compound  space group  functional  result  measured
(11$\bar{2}$1) ScPtSn surface  No. 189  DFT-r2SCAN  E$_{surf}$ 1.11 J/m2  -
Sc$_3$RuOs$_2$P$_3$  No. 38  DFT-r2SCAN  formation energy from the elements -1.16 eV per atom  -
YAuSn  No. 186  r²SCAN+rVV10  mean atomic volume 23.2 Å3/atom  volume 22.87 Å³/atom (diffraction)
LiBiO$_2$  No. 166  r²SCAN+rVV10  net spin moment 0.00 μ_B/atom  -
WC/HfO$_2$ (1.8 nm)/SiO$_2$ (0.5 nm) with 2 Y in the cap plane and 2 Ta in the contact plane  -  VASP (PBE)  threshold voltage V$_{th}$ 0.523 V; log10 of the gate leakage current density -3.82 A/cm²; sheet carrier concentration in the channel 3.08 10¹²/cm²; effective workfunction 4.72 eV  -
GaInSb$_2$ under −0.8% strain  -  VASP (HSE06, coarse mesh)  bimolecular recombination coefficient B 0.878 10⁻¹⁰ cm³/s; log10 of the direct Auger recombination coefficient for holes -26.13 cm⁶/s; lower of the Γ–X and Γ–L valley separations 0.293 eV  -
Ba3AuN  Pm-3m  r²SCAN+rVV10  mean atomic volume 32.1 Å3/atom  -
Mn2Co2NiSb2  P-4m2  DFT-r2SCAN  largest atom-resolved magnetic moment 3.72 Bohr magnetons; net magnetization 1.13 T; abs(P(E$_F$)) 39 %; energetic preference for ferromagnetism over the lowest-lying alternative ordering 21 meV per magnetic atom  -
YAcS$_2$  No. 166  DFT-r2SCAN  mean atomic volume 24.6 Å3/atom  -
(11$\bar{2}$0) TaReO$_6$ surface  No. 146  r²SCAN+rVV10  E$_{surf}$ 1.15 J/m2  -
ordered Cu$_3$Ga$_{0.5}$Al$_{0.5}$  No. 187  DFT-r2SCAN  net spin moment 0.00 μ_B/atom  -
TlBa2TaO6  Fm-3m  DFT-HSE06  computed E$_g$^dir 4.33 eV  -
CuAlSiTe4  I-4  r²SCAN+rVV10  mean atomic volume 28.5 Å3/atom  -
SrCaTi$_2$O$_6$  No. 26  DFT-r2SCAN  net spin moment 0.00 μ_B/atom  -
CdTaF7  Imma  DFT-HSE06  computed bandgap 6.57 eV  -
KLa$_2$Pa$_2$As$_5$  No. 166  DFT-PBE  net spin moment 0.00 μ_B/atom  -